First-principles data

We ran hybrid DFT (HSE06) on the (001) face of CoNi4 (I4/m, #87) (6.9 Å film) (remark: doubtful: the cells may be in different spin or electronic states, so their differences needn't come from the stated change) and found that its density of states within about 0.2 eV of the Fermi level is 0.171 states/eV per atom, its spin polarisation near the Fermi level is 44.52 % and its largest spin moment on one atom is 2.206 μB.
When Mn-site Fe in Mn2V3O8 (C2/m, #12) (1 in 4) is calculated with DFT (r2SCAN), the density of states within about 0.4 eV of the Fermi level is 0.376 states/eV per atom, the spin polarisation near the Fermi level is 65.43 %, the net spin moment of the cell is 25.64 μB and the largest spin moment on one atom is 4.219 μB.
We ran DFT (PBEsol) on the (10-11) surface of Co2NiCu2 (R-3m) (6.4 Å film) and found that its density of states within about 0.2 eV of the Fermi level is 1.026 states/eV per atom, its spin polarisation near the Fermi level is -67.96 % and its largest spin moment on one atom is 1.845 μB.
We ran DFT (r2SCAN) on Ni-site Hf in L12 Ni3Fe (1 in 24) (remark: doubtful) and found that its net spin moment of the cell is 39.05 μB.
We ran hybrid DFT (HSE06) on a neutral Pt vacancy (site 2 of 4) in Pt9AuCu2 (P4/mmm, #123) (48-atom cell, from the pure elements) (remark: doubtful: it includes the strain energy of another functional's geometry) and found that its formation energy is 1.72 eV.
We ran DFT (r2SCAN) on Mn3Co (I4/mmm, #139) (remark: doubtful) and found that its density of states within about 0.2 eV of the Fermi level is 0.807 states/eV per atom, its spin polarisation near the Fermi level is -9.01 % and its largest spin moment on one atom is 2.851 μB.
When a (100) film of PdGa3 (about 8 Å thick, with Si for the outermost Ga) is calculated with hybrid DFT (HSE06) (remark: doubtful), the density of states within about 0.2 eV of the Fermi level is 0.246 states/eV per atom.
We ran DFT (r2SCAN) on Li-site Zn in lithium niobite (LiNbO2) (1 in 8) and found that its substitution energy is 4.54 eV.
We ran revTPSS on CoAsS (P2_13, #198) and found that its computed band gap is 0.94 eV. Measurements on CoAsS (cobaltite, Pca21) find a band gap of 0.5 eV.
We ran DFT (PBEsol) on the (101) face of Nb5IrRh4 (P4/mmm, #123) (8.4 Å film) and found that its surface energy is 2.87 J/m2.
When the (100) face of YZn2Ga2 (P4/nmm, #129) (4.1 Å film) is calculated with HSE12s, the work function is 3.97 eV.
When W3SeS4Te (Cm, #8) is calculated with vdW-DF3-opt2 (remark: doubtful: it includes the strain energy of another functional's geometry), the energy of mixing from W3S5Te and W3Se5Te in the Cm structure is -2.786 meV/atom.
When a neutral Ga vacancy (site 2 of 6) in InGa6AsSb6 (Cm, #8) (42-atom cell) is calculated with DFT (PBEsol), the mean outward shift of the defect site's first shell of neighbours is -0.165 Å and the largest shift of a host atom is 0.599 Å.
When ordered Ga0.75Al0.25N (I-42m, #121) is calculated with SOGGA, the computed widest gap near the Fermi level is 2.298 eV and the computed gap between filled and empty levels is 2.298 eV. Experiment gives Ga0.75Al0.25N (alloy) an optical gap of 4.2 eV (film, nanostructure, 10 K, approximate absorption edge, waveguide layer in GaN quantum dot heterostructure, photoluminescence excitation).
When the (100) face of NaAlI4 (I-4, #82) (17.8 Å film) is calculated with DFT-LDA, the ionization energy is 6.64 eV.
When Ru-site Pd in RuAl5 (I4/mcm, #140) (1 in 8) is calculated with hybrid DFT (HSE06), the density of states within about 0.4 eV of the Fermi level is 0.333 states/eV per atom.
We ran r2SCAN+SOC on the (001) surface of CaMgIn (P4/nmm) (16.4 Å film) and found that its work function is 2.90 eV.
When L12 YbAl3 is calculated with PET-OMat-S (machine-learned potential), the formation energy is -0.40 eV/atom. Experimentally, it has a formation enthalpy of -130 kJ/mol, or -0.3368 eV/atom (powder, direct calorimetry).
We ran r2SCAN+rVV10 on the (110) surface of Pd2AuCu3 (P4/mmm) (6.4 Å film) and found that its work function is 5.11 eV.
We ran DFT (r2SCAN) on Ag-site Au (next to 1 Ag, 1 In and 7 La) in La3Ag3In (P-1, #2) (1 in 12) and found that its substitution energy is -1.21 eV.
When Sb4SiSe2S6 (R3m, #160) is calculated with DFT (PBEsol), the bulk modulus is 39 GPa.
When Se substituting for O (site 1 of 3) in Ruddlesden–Popper Sr3Ti2O7 (I4/mmm) (1 in 28) is calculated with r2SCAN+rVV10, the substitution energy is 5.66 eV.
We ran DFT-LDA on Nb substituting for Ta in 2H-TaSe2 (P63/mmc) (1 in 8) (remark: doubtful: it includes the strain energy of another functional's geometry) and found that its substitution energy is -0.11 eV.
When the (11-20) face of Ga3N2P (P3m1, #156) (10.2 Å film) is calculated with SevenNet-0 (machine-learned potential), the surface energy is 0.34 J/m2.
We ran r2SCAN+D3(BJ) on Bi2SSeCl2 (Cm, #8) and found that its computed band gap is 1.69 eV.
We ran r2SCAN+rVV10 on a neutral O vacancy (6-fold site) in BaTa2O6 (P4/mmm, #123) (36-atom cell) (remark: doubtful: the moment doesn't fit the electron count, so bands are partly filled on this k-mesh) and found that its net spin moment of the cell is 1.503 μB and its largest spin moment on one atom is 0.052 μB.
We ran DFT (r2SCAN) on Ta3C2N (Ama2, #40) and found that its formation energy is -0.64 eV/atom.
When the (110) face of V2MoPd (P4/mmm, #123) (8.7 Å film) is calculated with HSE12s+SOC (remark: doubtful: it includes the strain energy of another functional's geometry), the surface energy is 2.15 J/m2.
We ran rev-vdW-DF2 on Mg-site Ca in akimotoite (MgSiO3) (R-3, #148) (1 in 8) (remark: doubtful: it includes the strain energy of another functional's geometry) and found that its substitution energy is 0.31 eV.
When ZrHgS2 (R-3m) is calculated with hybrid DFT (HSE06), the lattice constant a is 3.663 Å, the lattice constant c is 28.69 Å, the density is 5.317 g/cm³, the mean distance to the nearest neighbour is 2.836 Å and the shortest distance between two atoms is 2.560 Å.
We ran hybrid DFT (HSE06) on O-site C in zircon ScVO4 (1 in 24) (remark: doubtful: it includes the strain energy of another functional's geometry) and found that its substitution energy is 8.26 eV.
We ran DFT (r2SCAN) on a neutral Mg interstitial in MgCd2Zn4Te7 (R3m) (42-atom cell, from the pure elements) and found that its formation energy is 1.17 eV.